r2SCAN+rVV10 run on In5 K1 Mg3 Te12 in P1 finished: ρ_calc = 4.81 g/cm^3, cohesive energy per atom = 2.95 eV/atom
DFT (r2SCAN) run on N7 Ti9 in C2/m, (10-1) surface plane finished: surface energy γ = 1.72 J m⁻²
r2SCAN+rVV10 run on Na5Mg10In4GaTe20 in Pmn21, (100) surface finished: surface energy γ = 0.39 J m⁻²
DFT (r2SCAN) run on Cu1 Mo1 O8 Te1 V1 in P21/c finished: bulk elastic modulus = 29 GPa
HSE06 with spin-orbit coupling run on Au2 Cu1 Ta1 Te4 in I222 finished: minimum direct gap minus fundamental gap from HSE06 with spin-orbit coupling = 0.04 eV, HSE06 energy gap without minus with spin-orbit interaction = 0.05 eV
r2SCAN+rVV10 run on S2 Sc2 Te1 in Immm, (010) surface plane finished: surface energy γ = 0.55 J m⁻²
DFT (r2SCAN) run on Ga1 N3 Zr3 in Pbcm finished: net magnetization = 0.00 μB per atom
DFT (r2SCAN) run on A-type samarium oxide, (01-12) surface plane finished: surface energy γ = 1.12 J m⁻²
r2SCAN+rVV10 run on Sc3Zr7Pt7Au3Pb7Sn3 in R3m finished: formation energy per atom = -0.87 eV/atom
r2SCAN+rVV10 run on B2 La1 Os2 in Fddd, (101) surface plane finished: surface energy γ = 2.25 J m⁻²
the study of adsorption in HSE06+D4 (starting from r2SCAN's structures) run on Al3 Pt2 in P-3m1, (01-11) surface plane finished: CO adsorption energy (HSE06+D4) = -1.04 eV
DFT (r2SCAN) run on CuSbTe in Pnma, (011) surface finished: workfunction = 4.85 eV
DFT (r2SCAN) run on Ga1 Ni1 Sm1 in Pnma finished: ρ_calc = 8.36 g/cm^3, energy above the convex hull of competing phases = -16 meV atom⁻¹, Fermi-level density of states = 0.59 per eV per atom
DFT (r2SCAN) run on NaMn7Ir6As in P4/nmm finished: ρ_calc = 12.35 g/cm^3, energy above the convex hull of competing phases = 20 meV atom⁻¹, cohesive energy per atom = 5.11 eV/atom, Fermi-level density of states = 0.44 per eV per atom
an estimate of Ce³⁺'s light (PBEsol ΔSCF and a learned potential's force constants, scaled to measurement) run on orthorhombic gadolinium scandate finished: predicted energy of the 5d–4f luminescence of Ce³⁺ = 3.08 eV
hybrid DFT (HSE06) run on O4 Po1 Te1 in C2/c finished: minimum vertical separation between the two lowest conduction bands near the CBM (HSE06, up to 5 eV) = 0.28 eV